First-principles data

When MgZrRuRh [P4/nmm] is calculated with r²SCAN, the density of states N(E) averaged over approximately EF ± 0.4 eV is 0.407 states/eV per atom. We ran DFT-LDA on SnTaVS6 [P-31c] and found that its density of states N(E) averaged over approximately EF ± 0.4 eV is 0.506 states/eV per atom, its spin polarization near EF is 44.79 % and its largest local spin magnetic moment μ_spin is 0.845 Bohr magnetons. When TaNi7 [C2/m] (spins ferromagnetic) is calculated with r²SCAN, the density of states N(E) averaged over approximately EF ± 0.4 eV is 1.051 states/eV per atom, the spin polarization near EF is -43.14 % and the largest local spin magnetic moment μ_spin is 0.678 Bohr magnetons. When FePb2C6As6 [P-31m] is calculated with DFT-LDA, the density of states N(E) averaged over approximately EF ± 0.4 eV is 0.483 states/eV per atom. When SiSb4Se7 [P-3m1] (on the lattice of SiSb4Te7) is calculated with DFT-LDA, the density of states N(E) averaged over approximately EF ± 0.4 eV is 0.363 states/eV per atom. We ran GGA-PBEsol on Mn3Rh [P-4m2] (+5.4% shear strain between [001] and [110]) and found that its density of states N(E) averaged over approximately EF ± 0.4 eV is 1.105 states/eV per atom, its largest local spin magnetic moment μ_spin is 2.040 Bohr magnetons, its energy difference ΔE with respect to the unstrained lattice is 17.14 meV/atom and its τ is 8.558 GPa. Experimentally, unstrained Mn3Rh (Pm-3m) has an ordered moment of 3.6 μB (for Mn, 77 K, neutron powder diffraction). We ran r²SCAN+rVV10 on Zr4AlIn [Pm] and found that its density of states N(E) averaged over approximately EF ± 0.4 eV is 0.886 states/eV per atom. When Sc₄La₄Ge₄CN [Cmmm, No. 65] (+2.4% uniaxial deformation along [100], cell otherwise fixed) is calculated with r²SCAN, the density of states N(E) averaged over approximately EF ± 0.4 eV is 0.501 states/eV per atom, the energy difference ΔE with respect to the unstrained lattice is 7.298 meV/atom and the longitudinal stress in uniaxial tension (+) or compression (−) is 4.312 GPa. We ran GGA-PBEsol on Ga₆Ni₅Mn [Immm, No. 71] (+2% (001) biaxial strain) (remark: not the ground state) and found that its density of states N(E) averaged over approximately EF ± 0.4 eV is 0.571 states/eV per atom, its spin polarization near EF is -6.38 %, its largest local spin magnetic moment μ_spin is 2.136 Bohr magnetons, its energy difference ΔE with respect to the unstrained lattice is 6.467 meV/atom and its average in-plane normal stress (+ tensile, − compressive) is 4.128 GPa. We ran r²SCAN on SnFeMn [Pnma, No. 62] (-2.4% (001) biaxial strain) and found that its density of states N(E) averaged over approximately EF ± 0.4 eV is 0.567 states/eV per atom, its spin polarization near EF is -30.40 % and its largest local spin magnetic moment μ_spin is 3.250 Bohr magnetons. We ran DFT-LDA on Pd₃Fe₂ [Cmcm, No. 63] (up-down-up-down spin configuration) and found that its density of states N(E) averaged over approximately EF ± 0.4 eV is 1.274 states/eV per atom, its largest local spin magnetic moment μ_spin is 2.740 Bohr magnetons and its energy referenced to the calculation started from parallel spins is 148.1 meV per Fe atom. We ran WC on Pd₂Ni₂GeSi [P4/mmm, No. 123] and found that its density of states N(E) averaged over approximately EF ± 0.4 eV is 0.466 states/eV per atom. When In₆CuCoPd₈ [I4/mmm, No. 139] is calculated with SOGGA, the density of states N(E) averaged over approximately EF ± 0.4 eV is 0.542 states/eV per atom, the spin polarization near EF is -34.12 % and the largest local spin magnetic moment μ_spin is 1.869 Bohr magnetons. When In₂B₄PSb₅ [P3m1, No. 156] (+1.5% (0001) biaxial strain) is calculated with HLE17, the density of states N(E) averaged over approximately EF ± 0.4 eV is 0.342 states/eV per atom. We ran HSE on Gd₃CdO [R3̄m, No. 166] and found that its density of states N(E) averaged over approximately EF ± 0.4 eV is 0.484 states/eV per atom and its largest local spin magnetic moment μ_spin is 7.092 Bohr magnetons. When NbGa12 [Im-3] is calculated with BEEF-vdW, the density of states N(E) averaged over approximately EF ± 0.4 eV is 0.440 states/eV per atom. When CuPt₁₂Ti₃ [P4/mmm, No. 123] is calculated with HSE, the density of states N(E) averaged over approximately EF ± 0.4 eV is 0.453 states/eV per atom. When Mn2Co3Si [P63/mmc] (on the lattice of Ti2Co3Si) is calculated with optB86b-vdW, the density of states N(E) averaged over approximately EF ± 0.4 eV is 1.176 states/eV per atom, the spin polarization near EF is -27.98 % and the largest local spin magnetic moment μ_spin is 3.278 Bohr magnetons. When In₂Ag₂Au₇ [C2/m, No. 12] (-0.5% uniaxial strain parallel to [001]) is calculated with WC, the density of states N(E) averaged over approximately EF ± 0.4 eV is 0.305 states/eV per atom. We ran r²SCAN on NiFe₂B [I4̄, No. 82] (+1% uniaxial strain parallel to [001]) and found that its density of states N(E) averaged over approximately EF ± 0.4 eV is 0.640 states/eV per atom, its spin polarization near EF is -50.57 %, its largest local spin magnetic moment μ_spin is 2.757 Bohr magnetons, its energy difference ΔE with respect to the unstrained lattice is 0.899 meV/atom and its longitudinal stress in uniaxial tension (+) or compression (−) is 2.844 GPa. We ran BEEF-vdW on NiVGe [Pnma, No. 62] and found that its density of states N(E) averaged over approximately EF ± 0.4 eV is 0.811 states/eV per atom. When AlNiCl₆ [C2/m, No. 12] ((100)-plane biaxial strain: +4.5%, cell clamped out of plane) is calculated with rev-vdW-DF2, the density of states N(E) averaged over approximately EF ± 0.4 eV is 0.366 states/eV per atom, the spin polarization near EF is 81.10 %, the largest local spin magnetic moment μ_spin is 0.686 Bohr magnetons, the energy difference ΔE with respect to the unstrained lattice is 20.58 meV/atom and the average in-plane normal stress (+ tensile, − compressive) is 3.478 GPa. We ran HSE on Al₃VZr₂ [R3̄m, No. 166] (magnetic moments reversed on every other (101̄1) plane) and found that its density of states N(E) averaged over approximately EF ± 0.4 eV is 0.442 states/eV per atom and its largest local spin magnetic moment μ_spin is 1.925 Bohr magnetons. We ran vdW-DF2 on NbAu₃Te₄ [Ima2, No. 46] and found that its density of states N(E) averaged over approximately EF ± 0.4 eV is 0.493 states/eV per atom. When MoWNb₂Se₈ [Pmm2, No. 25] is calculated with rev-vdW-DF2, the density of states N(E) averaged over approximately EF ± 0.4 eV is 0.433 states/eV per atom. When Ge₃Si₆C₅ [R3m, No. 160] (1 GPa) is calculated with rev-vdW-DF2, the density of states N(E) averaged over approximately EF ± 0.4 eV is 0.298 states/eV per atom. We ran DFT-LDA on NbTa₄CrB₆ [P2/m, No. 10] (in the CrTa₄NbC₆ lattice) and found that its density of states N(E) averaged over approximately EF ± 0.4 eV is 0.279 states/eV per atom. We ran r²SCAN on IrLaSi [P2₁3, No. 198] and found that its density of states N(E) averaged over approximately EF ± 0.4 eV is 0.356 states/eV per atom. When Bi₄Sc₆SeS [C2, No. 5] is calculated with LAK, the density of states N(E) averaged over approximately EF ± 0.4 eV is 0.449 states/eV per atom. We ran r²SCAN+D3(BJ) on Pt2S2SeTe [P21/m] (at 1 GPa) and found that its density of states N(E) averaged over approximately EF ± 0.4 eV is 0.222 states/eV per atom. We ran DFT-LDA on Ta₃Zn₂O₈ [C2/m, No. 12] and found that its density of states N(E) averaged over approximately EF ± 0.4 eV is 0.312 states/eV per atom. We ran r²SCAN on AgSi₂Sb₂As [Cc, No. 9] and found that its density of states N(E) averaged over approximately EF ± 0.4 eV is 0.195 states/eV per atom.